DFT results

Formula  Symmetry  System  Functional  Remark  E_f [eV/atom]  expt.
Ba0.25Sr1.75SiO4  Pnma  substitutionally disordered alloy  r2SCAN  The cell didn't keep the structure that is given, since the atoms of one kind of site moved 0.35 Å together, so its values are those of a distorted form  -3.3  -
NaTl2TaS4  Pmn21  -  r2SCAN+rVV10  -  -0.9  -
V0.25Sc0.75B2  P6/mmm  substitutionally disordered alloy  r2SCAN  -  -0.9  -
Pd2Ge0.476As0.524  P-62m  substitutionally disordered alloy  r2SCAN  -  -0.4  -
Co2Mn0.25Zr0.75Sn  Fm-3m  substitutionally disordered alloy  r2SCAN  -  -0.3  -
ruthenium telluride (RuTe2)  C2/m  -  r2SCAN+rVV10  -  -0.3  RuTe2 (Pa-3): formation enthalpy = -121.1 kJ/mol, or -0.4184 eV/atom (powder, 298.15 K, Knudsen effusion mass spectrometry at 860-1030 K)
V2.25Fe0.75Se4  C2/m  substitutionally disordered alloy  r2SCAN  -  -0.9  -
stage-1 EuC6  -  -  r2SCAN  -  -0.1  -
Pb0.622Zn0.378Se  Fm-3m  random alloy  r2SCAN+rVV10  The cell didn't keep the structure that is given, since its atoms moved up to 1.2 Å from their sites, so its values are those of a distorted form  -0.6  -
Ti2.25Ta0.75AlC2  P6_3/mmc  substitutionally disordered alloy  r2SCAN  -  -0.9  -
SnSeS  Pmn21  -  r2SCAN+rVV10  -  -0.5  -
Y3Ga0.5Al0.5C  Pm-3m  substitutionally disordered alloy  r2SCAN  -  -0.6  -
Ga1.75Sc0.25O3  C2/m  substitutionally disordered alloy  r2SCAN  -  -2.3  -
AgIn0.5Sc0.5O2  R-3m  substitutionally disordered alloy  r2SCAN  -  -1.9  -
Cu1.75In0.25O  Pn-3m  substitutionally disordered alloy  r2SCAN  The cell didn't keep the structure that is given, since its atoms lie 0.33 Å (rms) from their sites and it was strained by 4%, so its values are those of a distorted form  -0.5  -
nickel platinum selenide (Ni3PtSe8)  R-3m  -  r2SCAN+rVV10  -  -0.3  -
calcium titanium fluoride (CaTiF5)  C2/c  -  r2SCAN+U  -  -3.9  -
ordered SnTe0.5Se1.5  Pm  -  r2SCAN+rVV10  -  -0.3  -
LaNiBN  P4/nmm  -  r2SCAN  -  -1.0  -
Sc5O2  C2/c  -  r2SCAN  -  -1.8  -
CuAl0.5Sc0.5O2  R-3m  substitutionally disordered alloy  r2SCAN  -  -2.4  -
V5Te8  C2/m  -  r2SCAN+rVV10  -  -0.6  -
tungsten cobalt phosphide (WCoP)  Pnma  -  r2SCAN  -  -0.4  -
CaGe0.233Sn0.767  Cmcm  substitutionally disordered alloy  r2SCAN  -  -0.7  -